According to PBEsol, tetragonal AgLi₅O₂S (P4/mmm, #123) has an electron effective mass of 0.75 mₑ.
According to PBE, CsCl-type iron monosilicide (remark: doubtful) has an electronic density of states near the Fermi level (within about 0.2 eV) of 0.188 states/eV per atom and an E − E(P213) of 31.74 meV atom⁻¹.
According to r2SCAN+D3(BJ)-ATM, orthorhombic MoWSe₄ (Pmmn, #59) (uniaxially strained by +1% along [010]) has a strain energy of 0.247 meV atom⁻¹ and a uniaxial stress σ (positive in tension) of 0.376 GPa.
According to HSE06@PBE, rhombohedral H₂ZrTeO₆ (R3̄, #148) (pressure: 4 GPa) has a calculated electronic band gap of 4.74 eV.
Measurements on GaRu (Pm-3m) find a volume of 13.64 Å³/atom (diffraction). According to r2SCAN, B2 GaRu has a mean atomic volume of 13.5 Å³ per atom.
Measurements on MoB2 (P6/mmm) find a volume of 8.14 Å³/atom (diffraction). At the PBE level, hexagonal molybdenum diboride (MoB₂) (P6₃/mmc, #194) shows a mean atomic volume of 9.2 Å³ per atom.
At the r2SCAN level, trigonal Al₁₀MoW (P312, #149) shows an electronic density of states near the Fermi level (within about 0.4 eV) of 0.171 states/eV per atom.
At the PBE level, AuAsSn2O6 (Pmm2) (remark: doubtful) shows a mean atomic volume of 14.3 Å³ per atom.
According to LDA, hexagonal CuBa (P6₃/mmc, #194) has an electronic density of states near the Fermi level (within about 0.2 eV) of 0.647 states/eV per atom.
Measurements on ZrO2 (P21/c) find a volume of 11.74 Å³/atom (diffraction). At the SevenNet-0 (machine-learned potential) level, anatase-type ZrO2 (I41/amd) shows a mean atomic volume of 14.9 Å³ per atom.
At the HSE06@PBE level, monoclinic AlB₄N₄P (Cm, #8) (pressure: 5 GPa) shows a calculated electronic band gap of 1.07 eV.
In the lab, CrSb (P63/mmc) shows an ordered moment of 2.7 μB (B8_1 (NiAs type), for Cr, given as 2S, below Neel point, neutron diffraction). At the r2SCAN+rVV10 level, NiAs-type chromium monoantimonide shows an electronic density of states near the Fermi level (within about 0.2 eV) of 0.409 states/eV per atom, a near-EF spin polarization of 35.99 % and a maximum local spin moment of 3.080 μ_B.